Calculated properties

SevenNet-0 (machine-learned potential) run on Ca2FeSbO6 in P4/mmm, no. 123 (remark: without LO-TO splitting) finished: highest optical phonon frequency at Γ = 749 cm-1
PET-OMat-S+D3(BJ) (machine-learned potential) run on Ga4TeSe2S in P3m1, no. 156 (remark: without LO-TO splitting) finished: highest optical phonon frequency at Γ = 308 cm-1
GGA-PBEsol run on AlInGa2O6 in P-3m1, no. 164 (remark: without LO-TO splitting) finished: highest optical phonon frequency at Γ = 676 cm-1
PBE+D3(BJ) run on 2H-PbI2 in P-3m1, no. 164, under biaxial strain of -2.25% in the (0001) plane (remark: without LO-TO splitting) finished: highest optical phonon frequency at Γ = 118 cm-1; vs experiment: PbI2 (P-3m1): highest zone-centre phonon 93.97 cm⁻¹ (film, Raman spectroscopy)
GGA-PBE run on wurtzite ZnS in P63mc, no. 186 (remark: without LO-TO splitting) finished: highest optical phonon frequency at Γ = 321 cm-1; vs experiment: ZnS (F-43m): highest zone-centre phonon 278 cm⁻¹ (at 16 K, by Raman scattering)
MACE-MPA-0+D3(BJ) (machine-learned potential) run on Pb2HfZrO6 in I4mm (remark: without LO-TO splitting) finished: highest optical phonon frequency at Γ = 789 cm-1
PET-OMat-S+D3(BJ) (machine-learned potential) run on Cs4CdAsP in R3m, no. 160 (remark: without LO-TO splitting) finished: highest optical phonon frequency at Γ = 325 cm-1
PET-OMat-S (machine-learned potential) run on Ir2Ni2SiGe3 in Pm, no. 6 (remark: without LO-TO splitting) finished: highest optical phonon frequency at Γ = 357 cm-1
PET-OMat-S (machine-learned potential) run on Zr2NiAuIn in Cmmm, no. 65 (remark: without LO-TO splitting) finished: highest optical phonon frequency at Γ = 242 cm-1
PET-OMat-S (machine-learned potential) run on SnSi11 in C222 (remark: without LO-TO splitting) finished: highest optical phonon frequency at Γ = 348 cm-1
GGA-PBE run on CaPd2As2 in I4/mmm, no. 139, +3% biaxial strain parallel to (001), zero out-of-plane strain (remark: without LO-TO splitting) finished: highest optical phonon frequency at Γ = 192 cm-1
GFN1-xTB (tight binding) run on Ge5Si in Imm2, no. 44 (remark: without LO-TO splitting) finished: highest optical phonon frequency at Γ = 312 cm-1
PET-OMat-S (machine-learned potential) run on Hf6AlBSb in P-6, no. 174 (remark: without LO-TO splitting) finished: highest optical phonon frequency at Γ = 499 cm-1
PET-OMat-S (machine-learned potential) run on Ga5AlNAs5 in Pm, no. 6 (remark: without LO-TO splitting) finished: highest optical phonon frequency at Γ = 483 cm-1
GGA-PBEsol run on Co2OS in P-6m2, no. 187, at 10 GPa (remark: without LO-TO splitting) finished: highest optical phonon frequency at Γ = 458 cm-1
PET-OMat-S (machine-learned potential) run on niccolite (NiAs), at 2.5 GPa (remark: without LO-TO splitting) finished: highest optical phonon frequency at Γ = 283 cm-1
PET-OMat-S (machine-learned potential) run on CrTi3HfN5 in I4mm, no. 107 (remark: without LO-TO splitting) finished: highest optical phonon frequency at Γ = 585 cm-1
MACE-MPA-0 (machine-learned potential) run on Fe2Ni3 in R-3m, no. 166 (remark: without LO-TO splitting) finished: highest optical phonon frequency at Γ = 274 cm-1
DFT-LDA run on TiO2 in P42/mnm, on the lattice of GeO2 (remark: without LO-TO splitting) finished: highest optical phonon frequency at Γ = 940 cm-1; vs experiment: unstrained TiO2 (rutile, P42/mnm): highest zone-centre phonon 826 cm⁻¹ (Raman)
GGA-PBEsol run on GaAlAs2 in P3m1, no. 156, under biaxial strain of -0.8% in the (0001) plane (remark: without LO-TO splitting) finished: highest optical phonon frequency at Γ = 360 cm-1
PET-OMat-S (machine-learned potential) run on Sc4InBAs6 in P3m1, no. 156 (remark: without LO-TO splitting) finished: highest optical phonon frequency at Γ = 534 cm-1
GGA-PBE run on rhombohedral In2O3, under biaxial strain of +3.6% in the (0001) plane (remark: without LO-TO splitting) finished: highest optical phonon frequency at Γ = 523 cm-1; vs experiment: unstrained In2O3 (R-3c): highest zone-centre phonon 590.3 cm⁻¹ (powder, room-temperature Raman scattering)
rVV10 run on TiSe2 in P63/mmc, no. 194 (remark: without LO-TO splitting) finished: highest optical phonon frequency at Γ = 291 cm-1
PBE+D3(BJ) run on Se in P3121, no. 152 (remark: without LO-TO splitting) finished: highest optical phonon frequency at Γ = 203 cm-1; vs experiment: highest zone-centre phonon 237 cm⁻¹ (trigonal, A1 Raman)